DFT results

At the DFT-r2SCAN level, Ag₂Cu₂Mn₂La₁₃ (Immm, no. 71) shows a largest local moment of 3.67 Bohr magnetons, a saturation magnetisation μ_0M_s of 0.00 T, an abs((N_↑ − N_↓)/(N_↑ + N_↓)) at EF of 0.0 % and an energy of the lowest non-ferromagnetic order relative to the ferromagnetic state of -122 meV per magnetic atom.
According to r2SCAN+rVV10, VInBr₃ (Cmcm, no. 63) has a formation energy of -1.04 eV/atom.
According to AFQMC on cohesion (against r2SCAN+rVV10), Cu₂IBr (P4̄m2, no. 115) has a cohesive energy correction ΔE_coh from AFQMC of -0.12 eV/atom.
At the r2SCAN+D4 level, As₄O₁₅P₄ (R3, no. 146) shows a formation energy of -1.69 eV/atom.
At the r2SCAN+U level, V(PO4)F (C2/c) (remark: the magnetic order is undecided) shows a largest local moment of 0.82 Bohr magnetons, a saturation magnetisation μ_0M_s of 0.14 T and an energy of the lowest non-ferromagnetic order relative to the ferromagnetic state of 0.0 meV per magnetic atom.
According to DFT-PBEsol, Ag₂BaO₂ (I4₁/amd, no. 141) has a calculated bandgap energy of 1.88 eV.
At the r2SCAN+U level, PtCoBa₂O₆ (C2, no. 5) shows a largest local moment of 0.92 Bohr magnetons, a saturation magnetisation μ_0M_s of 0.00 T and an energy of the lowest non-ferromagnetic order relative to the ferromagnetic state of -6 meV per magnetic atom.
According to r2SCAN+rVV10, NiK₂I₆ (Fm3̄m, no. 225) has a theoretical density of 4.64 g/cm3, a decomposition energy (negative if stable) of 93 meV atom⁻¹, an atomisation energy per atom of 2.50 eV/atom and a Fermi-level density of states of 0.52 per eV per atom.
At the DFT-HSE06 level, Os₂BaO₆ (P3̄1m, no. 162) shows a volume of 15.2 Å^3/atom.
According to DFT-PBE, HfEuO₃ (Pm3̄m, no. 221) has a largest local moment of 6.85 Bohr magnetons, a saturation magnetisation μ_0M_s of 1.15 T and an energy of the lowest non-ferromagnetic order relative to the ferromagnetic state of 3 meV per magnetic atom.
According to DFT-r2SCAN, Sn₃Mg₂La₂Sr (P4/mmm, no. 123) has a total magnetic moment per atom of 0.00 μB per atom.
At the DFT-r2SCAN level, AlB2-type chromium diboride (spin-unpolarized) shows a compression modulus of 305 GPa. Measurements on CrB2 (P6/mmm) find a bulk modulus of 228 GPa.
At the HSE06+D3 level, Na₂OH₆F₆ (P2₁/c, no. 14) shows a volume of 10.3 Å^3/atom.
According to an optimally tuned hybrid (PBE-based, with a spin-orbit correction), chalcopyrite LiGaTe2 (I-42d) has a calculated energy difference ΔEg between the smallest direct and fundamental band gaps using the optimally tuned (OT) hybrid of 0.21 eV.
At the DFT-r2SCAN level, Tc₂Mg₃H₁₅ (R3, no. 146) shows a calculated bandgap energy of 1.41 eV.
According to DFT-r2SCAN, ZrCu₂Te₃ (C2/m, no. 12) has a volume of 25.4 Å^3/atom.
According to r2SCAN+rVV10, SnAs₂S (R3m, no. 160) has a total magnetic moment per atom of 0.00 μB per atom.
According to DFT-r2SCAN, MgFeC₄N₄ (Cmmm, no. 65) has a theoretical density of 2.26 g/cm3 and an atomisation energy per atom of 5.54 eV/atom.
At the DFT-PBE level, PtTb₂Ge₂ (C2/m, no. 12) shows a formation energy of -1.01 eV/atom.
At the r2SCAN+U level, Ag₂Na₂KF₅ (R3m, no. 160) shows a theoretical density of 4.62 g/cm3.
At the r2SCAN+rVV10 level, Cs2NaYBr6 (I4/m) shows a formation energy of -2.11 eV/atom.
According to DFT-r2SCAN, ZrMgN₂ (I4₁/amd, no. 141) has a compression modulus of 198 GPa.
According to DFT-r2SCAN, calcite-type scandium borate has a volume of 10.0 Å^3/atom. As measured, ScBO3 (R-3c) has a volume of 9.93 Å³/atom (diffraction).
According to r2SCAN+rVV10, InGeAsSe (P3̄m1, no. 164) has a total magnetic moment per atom of 0.00 μB per atom.